Computed values

Task: estimate the PET-OMat-S (machine-learned potential) result for fluorite-type PtIn2.
Answer: vL (polycrystal) 3.344 km s⁻¹, S-wave velocity of the polycrystalline material 1.471 km s⁻¹ and Debye temperature from elastic constants 175.1 K

Experiment gives unstrained CuAlCl4 (Pna21) a volume of 25.06 Å³/atom (293 K, diffraction).
Task: estimate the PBE+D3(BJ) result for monoclinic copper(I) tetrachloroaluminate (space group P2/m) (-1.2% uniaxial strain along [100]).
Answer: average volume per atom 20.5 Å³ per atom

Q: What does LDA give for monoclinic CuInF4 (space group C2/m)?
A: The average volume per atom is 13.0 Å³ per atom.

Task: estimate the GFN1-xTB (tight binding) result for trigonal MoSSe (space group P-3m1) (+4.5% uniaxial strain along [0001]) (remark: doubtful: it relaxed to a cell whose proportions differ from the given one's by over 8%).
Answer: E_strained − E_unstrained 6.492 meV per atom and stress along the uniaxial loading direction (positive for tension) 2.084 GPa

Q: What does r2SCAN+rVV10 give for AgAuPdSn (space group Pm) (on the lattice of AgCuPdSn)?
A: The density of states N(E) averaged over approximately EF ± 0.2 eV is 0.326 states/eV per atom.

Q: What does PET-OMat-S (machine-learned potential) give for Si2GeO6 (space group C222) (+0.8% biaxial strain in the (001) plane)?
A: The average volume per atom is 15.0 Å³ per atom.

Q: What does vdW-DF-cx give for tetragonal CsRbPb2Br6 (space group P4/mmm) (remark: doubtful: it includes the strain energy of another functional's geometry)?
A: The formation energy is -1.57 eV/atom.

Task: estimate the PET-OMat-S (machine-learned potential) result for tetragonal Ti3Ta3C4N2 (space group P4mm).
Answer: average volume per atom 10.6 Å³ per atom

Q: What does PET-OMAD-S (machine-learned potential) give for orthorhombic Hf2ZrNbO8 (space group Pmm2) (+2% uniaxial strain along [100])?
A: The average volume per atom is 10.9 Å³ per atom.

Q: What does PBEsol give for orthorhombic SnFeGe (space group Ima2) (no spin)?
A: The average volume per atom is 15.7 Å³ per atom.

When PbSe (Fm-3m) is measured, the volume is 28.45 Å³/atom (120 K, diffraction).
Task: estimate the LDA result for rock-salt PbSe (space group Fm-3m).
Answer: average volume per atom 27.1 Å³ per atom

Q: What does LDA give for orthorhombic TiTaSi2 (space group Pmm2)?
A: The density of states N(E) averaged over approximately EF ± 0.2 eV is 0.582 states/eV per atom.

Q: What does r²SCAN give for orthorhombic Mn2AlO3F (space group Pnma)?
A: The largest local spin magnetic moment μ_spin is 4.580 μ_B.

Experimentally, MnPt3 (Cu3Au type, Pm-3m) at ambient pressure has an ordered moment of 3.64 μB (for Mn).
Q: What does PBE give for L12 MnPt3 (at 3 GPa)?
A: The density of states N(E) averaged over approximately EF ± 0.2 eV is 0.809 states/eV per atom, the mean carrier speed at the Fermi energy is 4.106 10⁵ m/s, the spin polarisation near the Fermi level is 24.59 % and the largest local spin magnetic moment μ_spin is 3.783 μ_B.

Q: What does r²SCAN give for orthorhombic CrBiO4 (space group Cmcm)?
A: The calculated Eg is 0.00 eV.

In the lab, unstrained CuSe (P63/mmc) shows a volume of 19.31 Å³/atom (diffraction).
Q: What does PBEsol give for klockmannite copper(II) selenide (-0.8% biaxial strain in the (0001) plane)?
A: The average volume per atom is 19.2 Å³ per atom.

Q: What does MACE-MPA-0 (machine-learned potential) give for trigonal Cd4SSeTe2 (space group P3m1) (remark: without LO-TO splitting)?
A: The top zone-centre optical mode is 241 cm^-1.

Q: What does Stillinger-Weber (force field) give for Hg2STe (space group P3m1) (-2% uniaxial strain along [0001])?
A: The E_strained − E_unstrained is 2.022 meV per atom and the stress along the uniaxial loading direction (positive for tension) is -1.112 GPa.

Q: What does r²SCAN give for hexagonal BaSrMn2O6 (space group P-6m2) (+2.4% uniaxial strain along [1-100], other dimensions held) (remark: not the ground state)?
A: The largest local spin magnetic moment μ_spin is 2.812 μ_B, the E_strained − E_unstrained is 3.309 meV per atom and the stress along the uniaxial loading direction (positive for tension) is 3.625 GPa.

Q: What does PET-OMat-S (machine-learned potential) give for cubic cesium strontium fluoride (space group Pm-3m)?
A: The lowest zone-centre optic mode frequency (negative when imaginary) is 38.86 cm^-1.

Task: estimate the PBE result for tetragonal LiCr2InF8 (space group I422) (-2.4% biaxial strain in the (001) plane).
Answer: largest local spin magnetic moment μ_spin 3.661 μ_B, E_strained − E_unstrained 6.964 meV per atom and mean in-plane stress σ∥ (positive = tensile) -3.399 GPa

Q: What does SevenNet-0 (machine-learned potential) give for EuGa3Al (space group I4mm)?
A: The elastic stiffness constant C44 is 9.22 GPa.

Task: estimate the PBE+D3 result for tetragonal CdZnS2 (space group P-4m2) (at 4.5 GPa).
Answer: me* 0.15 m_0

Q: What does r²SCAN give for cubic TiTaRu2 (space group Fm-3m)?
A: The average volume per atom is 15.1 Å³ per atom.

Q: What does MACE-MPA-0+D3(BJ) (machine-learned potential) give for rhombohedral LuCuO2 (space group R-3m) (at 1.5 GPa)?
A: The average volume per atom is 14.2 Å³ per atom.

Task: estimate the rVV10 result for orthorhombic B2NP (space group Amm2) (at 1 GPa).
Answer: average volume per atom 12.4 Å³ per atom

Q: What does PBE give for monoclinic Ta3W4Ag (space group Pm) (at 10 GPa)?
A: The longest Ta–neighbour distance in the first coordination sphere is 3.223 angstrom and the (V − V0)/V0 is -3.914 %.

Q: What does PBEsol give for YSc2N3 (space group P-3m1) (+1% biaxial strain in the (0001) plane, other dimensions held)?
A: The ⟨dNN⟩ is 2.303 angstrom, the minimum distance from Y to its nearest neighbors is 2.379 angstrom and the longest Y–neighbour distance in the first coordination sphere is 2.380 angstrom.

Experimentally, CdSiO3 (monoclinic, P21/c) has a formation enthalpy of -1189 kJ/mol (298 K).
Task: estimate the r²SCAN result for CdSiO3 (space group Imm2).
Answer: formation energy -2.11 eV/atom

Q: What does LDA give for rhombohedral PtCo3SiS2 (space group R-3m)?
A: The magnetic moment per atom is 0.23 Bohr magnetons per atom.

Task: estimate the HSE06@PBE result for AgLaNCl (space group R3m).
Answer: calculated minimum direct energy gap 3.624 eV

Task: estimate the PBE result for tetragonal MgZrOs2C4 (space group P4mm) (+2% biaxial strain in the (110) plane).
Answer: average volume per atom 12.5 Å³ per atom